Within N12, Mg2Eu (P6/mmm, hexagonal) is found to have a net spin moment of 2.39 Bohr magnetons per atom.

Within HSE06, Bi2O2Se (I4/mmm) is found to have a mean atomic volume of 18.4 Å3/atom. Measurements on it find a volume of 18.49 Å³/atom (diffraction).

Within HSE06, Ga2Mg2O5 (P6_3/mmc, hexagonal) is found to have a strong-absorption onset (α = 10 μm⁻¹) of 4.886 eV, a reflectance R at λ = 589 nm of 8.054 %, a 589 nm refractive index of 1.792, an extinction coefficient at 589 nm of 0.000, a 193 nm refractive index of 1.973 and an extinction coefficient at 193 nm of 0.322.

MoZnPb2O6 (I4/m, tetragonal) was studied in WC (remark: doubtful: it includes the strain energy of another functional's geometry), where its ΔH_f equals -1.66 eV/atom.

Ga2In3Sb5 (I-4m2, tetragonal) was studied in SevenNet-l3i5 (machine-learned potential), where its K_0 equals 33 GPa.

Within r²SCAN, Ir2ScHf (P4_2/mmc, tetragonal) (+1.2% uniaxial strain along [100]) is found to have a mean atomic volume of 17.0 Å3/atom.

Within CHGNet 0.3.0 (machine-learned potential), AuPd3 (Cmmm, orthorhombic) is found to have a Voigt–Reuss–Hill shear modulus of 17.71 GPa, an aggregate Young's modulus Y (VRH) of 51.11 GPa, a ν_VRH of 0.443, a longitudinal sound speed in the polycrystalline material of 3.601 km/s, an isotropic aggregate V_S of 1.151 km/s and a Debye temperature Θ_D from the average sound velocity of 154.8 K.

α-TeVO4 (P2_1/c, monoclinic) was studied in GGA-PBEsol, where its net spin moment equals 0.17 Bohr magnetons per atom.

Within vdW-DF3-opt2, Ti3HfN2 (P4mm, tetragonal) is found to have a near-Fermi-level density of states (DOS, window half-width ≈ 0.2 eV) of 0.526 states/eV per atom.

Within GGA-PBEsol, PdCu (R-3m) is found to have a mean atomic volume of 13.1 Å3/atom. Experimentally, PdCu (Pm-3m) has a volume of 13.34 Å³/atom (diffraction).

SnBa3O5 (P-43m, cubic) was studied in MACE-MPA-0 (machine-learned potential) (remark: without LO-TO splitting), where its maximum zone-center phonon frequency (no LO-TO splitting) equals 625 cm^-1.

Within r²SCAN, Ge2Hg2S3Te (Cm) (remark: doubtful: it includes the strain energy of another functional's geometry) is found to have a ΔH_f of -0.11 eV/atom.

Within PBEsol+SOC, Ni3CoGe2 (P4mm, tetragonal) (on the lattice of PtNi3Ge2) is found to have a net spin moment of 0.07 Bohr magnetons per atom.

Within LDA, MnCo3Fe2Ni2 (P-4m2) (remark: not the ground state; doubtful) is found to have a mean atomic volume of 10.1 Å3/atom.

Within optB88-vdW, rock-salt GaTe (Fm-3m, cubic) is found to have a mean atomic volume of 26.1 Å3/atom. As measured, GaTe (C2/m) has a volume of 29.94 Å³/atom (diffraction).

Within r²SCAN, Gd2Au2In (P4/mbm) is found to have a Debye temperature Θ_D from the average sound velocity of 207.1 K.

Within GGA-PBEsol, NaIn3 (Pm-3m) is found to have a lowest zone-centre optic mode frequency (negative when imaginary) of 67.02 cm^-1.

Cr2MgO4 (Fd-3m, cubic) was studied in GGA-PBEsol (remark: not the ground state), where its net spin moment equals 0.86 Bohr magnetons per atom.

Tl2SrSe2O8 (R-3m, rhombohedral) was studied in r²SCAN, where its conduction-band effective mass equals 0.65 m0.

Y3AsO6 (R-3) was studied in MACE-MPA-0 (machine-learned potential), where its ΔH_f equals -3.00 eV/atom.

C4H8N10O8 (P-1, triclinic) (-3% biaxial strain in the (001) plane) was studied in rVV10, where its energy difference ΔE with respect to the unstrained lattice equals 2.165 meV/atom and its avg. in-plane stress (+ = tension) equals -1.062 GPa.

Within PET-OMat-S (machine-learned potential), Sr2Si3 (Cmcm, orthorhombic) (-2.4% biaxial strain in the (001) plane) is found to have a mean atomic volume of 24.4 Å3/atom.

SnGeC4 (P-3m1, trigonal) was studied in HSE06, where its near-Fermi-level density of states (DOS, window half-width ≈ 0.4 eV) equals 0.112 states/eV per atom.

BaB2HfO6 (R-3, rhombohedral) was studied in WC, where its mean atomic volume equals 12.9 Å3/atom. Experimentally, BaB2HfO6 (R3c) has a volume of 13.00 Å³/atom (295 K, diffraction).